DFT results

At the DFT (PBEsol) level, Au2PdZn (space group P4/mmm) shows a cell volume per atom of 15 Å3/atom.

According to DFT (PBEsol), rutile GeO2 (space group P42/mnm) (uniaxial strain ∥ [110]: +1.6%) has a cell volume per atom of 10 Å3/atom. As measured, unstrained GeO2 (P42/mnm) has a volume of 9.26 Å³/atom (diffraction).

According to PET-OMAD-S (machine-learned potential), CdZn3SeTe3 (space group R3m) has a cell volume per atom of 28 Å3/atom.

According to SCAN+rVV10, In2BAl2Sb5 (space group Imm2) has a cell volume per atom of 29 Å3/atom.

According to MACE-MPA-0+D3(BJ) (machine-learned potential), K2TlInO4 (space group P2/m) has a cell volume per atom of 15 Å3/atom.

According to rVV10, MgAcGeBr (space group R-3m) has a cell volume per atom of 31 Å3/atom.

According to revPBE0, Rb3K2AgBiSb (space group R3m) has a cell volume per atom of 43 Å3/atom.

According to DFT (PBEsol), 2H delafossite AgAlO2 (uniaxial strain ∥ [0001]: +1%) has a cell volume per atom of 11 Å3/atom. In the lab, unstrained AgAlO2 (P63/mmc) shows a volume of 11.09 Å³/atom (diffraction).